Compound, Symmetry, Case, Theory, Remark, Result, lab value
MgZn3S3Te, P3m1, "I substituting for Te, 1 in 4", DFT-PBEsol, -, calculated width of the largest electronic gap close to EF 0.732 eV; calculated HOMO-LUMO energy gap ΔEHL 0.000 eV, -
W3Mo, R-3m, "Cr substituting for Mo, under +1% of biaxial strain in the (0001) plane ({111} on the underlying cubic axes), 12.5% Cr", DFT-r2SCAN, doubtful, density of states within about 0.4 eV of the Fermi energy 0.490 states/eV per atom, -
BiSbSe3, R3m, -, rev-vdW-DF2, -, modulus of rigidity (Hill average) 23.09 GPa; E_Hill 57.40 GPa; single-crystal elastic constant C11 84.66 GPa; single-crystal elastic constant C12 23.59 GPa; single-crystal elastic constant C13 23.58 GPa; single-crystal elastic constant C33 42.30 GPa, -
Ag3AuIn4N4I4, C2, -, PET-MAD-S 1.6 (machine-learned potential), -, atomic volume 24.2 Å³ per atom, -
CoNiTi2O6, R3, "Fe on the Co site, 1 out of 4", WC, -, net μ_spin per cell 21 Bohr magnetons; largest local spin magnetic moment μ_spin 3.824 Bohr magnetons, -
ordered InAs0.75Sb0.25, I-42m, -, PBE+D3(BJ), -, ω_max(Γ) of the simulation cell 217.4 cm-1, -
(0001) hcp Zn surface, P6_3/mmc, slab thickness = 12.4 Å, DFT-PBE, -, surface energy per unit area 0.35 J/m^2, "surface energy = 0.575 J/m² (hcp, single crystal, (0001) face, cleavage)"
WMo2, -, "(001) film, about 13 Å thick ({110} on the underlying cubic axes), with Ru for the outermost Mo", DFT (LDA), -, density of states within about 0.2 eV of the Fermi energy 1.141 states/eV per atom, -
BaZrO3, Cmmm, under +0.8% of biaxial strain in the (110) plane, DFT-PBE, -, calculated width of the largest electronic gap close to EF 3.082 eV; calculated HOMO-LUMO energy gap ΔEHL 3.082 eV, "unstrained BaZrO3 (perovskite, Pm-3m): band gap = 5.0 eV (powder, optical spectroscopy)"
Ga3SeS2, -, nanosheet, DFT-PBE, -, electron affinity χ 3.77 eV, -
ordered Hf0.25Zr0.75C, Pm-3m, -, DFT-r2SCAN, -, density of states within about 0.4 eV of the Fermi energy 0.131 states/eV per atom, -
Cs4Ga3BSe12, P1, -, SevenNet-0 (machine-learned potential), -, bulk modulus B0 10 GPa, -
SrPtGe3, I4mm, -, DFT-PBEsol, -, atomic volume 20.3 Å³ per atom, -
(100) Mn2FeGe surface, Ama2, slab thickness = 8.3 Å, rVV10, doubtful: it includes the strain energy of another functional's geometry, surface energy per unit area 2.01 J/m^2, -
NbMoS4, Cm, -, DFT (LDA), -, density of states within about 0.2 eV of the Fermi energy 0.537 states/eV per atom, -
Sb3Al3P2As4, Cm, -, rev-vdW-DF2, -, formation energy per atom -0.16 eV/atom, -